Compound	Symmetry	System	Functional	Remark	Result	observed
Sn2Ge5C	R3m	-	LDA	-	density of states within about 0.2 eV of the Fermi level 0.084 states/eV per atom; shear modulus (Hill average) 49.85 GPa; Young's modulus (Hill average) 122.6 GPa; elastic constant C11 143.9 GPa; elastic constant C12 43.47 GPa; elastic constant C13 33.28 GPa	-
gallium monotelluride	-	two-dimensional (2D) nanosheet	r2SCAN	-	calculated smallest direct gap 2.243 eV	-
rock-salt scandium(III) nitride	-	-1.5% biaxial strain in the (001) plane	PET-OMat-S (machine-learned potential)	without LO-TO splitting	highest zone-center phonon frequency 324 cm⁻¹	ScN (Fm-3m): highest zone-centre phonon = 340.7 cm⁻¹ (film, spectroscopic ellipsometry)
MnPS3	-	sheet, +1.5% biaxial strain in its plane	PBE	-	largest spin moment on one atom 4.229 μB; energy relative to the unstrained cell 3.000 meV/atom; mean in-plane stress, positive in tension 1.165 N/m	-
RuCoB	Fmmm	on the lattice of FeCoB	revPBE	-	density of states within about 0.2 eV of the Fermi level 1.049 states/eV per atom; spin polarisation near the Fermi level -23.96 %; largest spin moment on one atom 0.987 μB	-
In₂Al₂N₃Sb	P3m1	-2% biaxial strain in the (0001) plane	optB88-vdW	-	density of states within about 0.2 eV of the Fermi level 0.129 states/eV per atom	-
ordered AlAs₀.₅Sb₀.₅	R3m	+4.5% shear strain between [1-100] and [0001]	GW (G₀W₀@PBE)	-	calculated band gap 1.3 eV	-
TlGaSeTe	P6̄m2	-0.75% uniaxial strain along [1-100]	PBE+D3(BJ)	-	mean transverse strain 0.323 %	-
Ca2SrTi3O9	Amm2	-3% uniaxial strain along [100]	PBEsol	-	hole mass (harmonic mean over directions) 1.249 m_e; energy relative to the unstrained cell 8.722 meV/atom; uniaxial stress, positive in tension -7.694 GPa	-
Ni₆Al₇In₂	R3	-2.4% uniaxial strain along [1-100]	PBE	-	lattice constant a 7.001 Å; lattice constant c 15.29 Å; density 5.821 g/cm³; mean distance to the nearest neighbour 2.453 Å; shortest distance from Ni to its first shell of neighbours 2.418 Å; longest distance from Ni to its first shell of neighbours 2.866 Å	-
FeIr₃	Pm3̄m	-	LDA	-	density of states within about 0.2 eV of the Fermi level 1.071 states/eV per atom	-
Na₃IrMn₂O₆	C2/m	-	PBE+U	-	volume 12 Å³ per atom	-
Ga₃Al₂As₄Sb	R3m	-	HSE06	-	calculated smallest direct gap 0.600 eV	-
Sc₃AlO₆	Cm	-	r2SCAN	doubtful: it includes the strain energy of another functional's geometry	formation energy -3.6 eV per atom	-
Cu₂ZnHfSe₄	I4̄2m	-	PET-MAD-S 1.6 (machine-learned potential)	-	formation energy -0.7 eV per atom	-
wurtzite GaN	P63mc	-0.5% biaxial strain in the (0001) plane	PBEsol+D3(BJ)	-	volume 11 Å³ per atom	unstrained GaN (P63mc): volume = 11.52 Å³/atom (diffraction)
NaAgH₂O₂	Pm	-	MACE-MPA-0 (machine-learned potential)	doubtful: it relaxed to a cell whose proportions differ from the given one's by over 8%; without LO-TO splitting	highest zone-center phonon frequency 3670 cm⁻¹	-
SnHfO₄	P4̄2₁m	-	GLLB-SC	-	mean electron effective mass 0.44 electron masses	-
Al₂AsN	P4/mmm	-4.5% uniaxial strain along [100], other dimensions held	PBE+D3(BJ)	without LO-TO splitting	highest zone-center phonon frequency 492 cm⁻¹	-
SrSnCO	P3m1	-	PBEsol	-	lattice constant a 3.742 Å; lattice constant c 6.150 Å; density 5.218 g/cm³; mean distance to the nearest neighbour 2.191 Å	-
MoZrN₂	P6̄m2	on the lattice of HfZrN2	PBEsol	-	density of states within about 0.2 eV of the Fermi level 0.688 states/eV per atom	-
MnPtSb	P4/nmm	-	PBEsol	doubtful	density of states within about 0.4 eV of the Fermi level 0.498 states/eV per atom	-
purple plague (AuAl2)	Fm-3m	+1.5% uniaxial strain along [001], other dimensions held	PET-OMat-S (machine-learned potential)	-	energy relative to the unstrained cell 0.645 meV/atom; uniaxial stress, positive in tension 0.690 GPa	-
C16 Zr2Ni	I4/mcm	-1.5% biaxial strain in the (100) plane	r2SCAN	-	lattice constant c 5.166 Å; density 7.370 g/cm³; mean distance to the nearest neighbour 2.675 Å; shortest distance from Ni to its first shell of neighbours 2.583 Å; longest distance from Ni to its first shell of neighbours 2.778 Å; strain normal to the (100) plane 2.060 %	unstrained Zr2Ni (I4/mcm): density = 7.234 g/cm³ (single crystal, 293 K); unstrained Zr2Ni (I4/mcm): a = 6.477, c = 5.241 Å (diffraction)